Computed values

orthorhombic HfNb₃CN₃ [Amm2, no. 38] by PET-OMat-S (machine-learned potential) (remark: without LO-TO splitting) -> ω_max(Γ) 701 cm-1
cubic GaP [F-43m, no. 216], in the InP lattice by GFN1-xTB (tight binding) (remark: without LO-TO splitting) -> ω_max(Γ) 224 cm-1; vs observed: unstrained GaP (zinc blende, F-43m): highest zone-centre phonon 367 cm⁻¹ (Raman spectroscopy)
InGaAl2P4 [P3m1], +3% biaxial strain in the (0001) plane by PW91 -> computed electronic band gap 0.76 eV
tetragonal Tl₂CdTiTe₄ [I-42m, no. 121] by PBE -> hole effective mass (harmonic mean over directions) 0.597 m_0
hexagonal GaS [P6₃/mmc, no. 194] by LDA -> V/N 17.2 Å³ per atom
trigonal Li₂SnN₂ [P-3m1, no. 164], +1.5% [0001] uniaxial strain by TPSS -> V/N 10.3 Å³ per atom
trigonal MgZn₃S₃Te [P3m1, no. 156], +3% [11-20] uniaxial strain by PBEsol -> total energy per atom referenced to zero strain 4.229 meV atom⁻¹, applied uniaxial stress (σ > 0 for tension) 2.014 GPa
monoclinic ordered Hf₀.₂₅Zr₀.₇₅O₂ [P2, no. 3] by SCAN -> electron effective mass 1.54 m_0
LaAs2 [Cmce] by MACE-MPA-0 (machine-learned potential) -> V/N 25.2 Å³ per atom; vs observed: LaAs2 (Cc): volume 24.90 Å³/atom (295 K, diffraction)
cubic Li₂InSn [Fm-3m, no. 225], 8 GPa by LDA -> V/N 16.1 Å³ per atom
hexagonal HfLu [P-6m2, no. 187], in the HfZr lattice by revPBE -> computed electronic band gap 0.00 eV
VNbS₄, sheet, ε = +2% along the shortest lattice translation, zero transverse strain by PBE -> electronic density of states near the Fermi level (within about 0.2 eV) 0.410 states/eV per atom, near-EF spin polarization -35.20 %, largest single-site spin moment (m_max) 1.038 μB, total energy per atom referenced to zero strain 3.353 meV atom⁻¹, uniaxial membrane stress (negative in compression) 1.853 N/m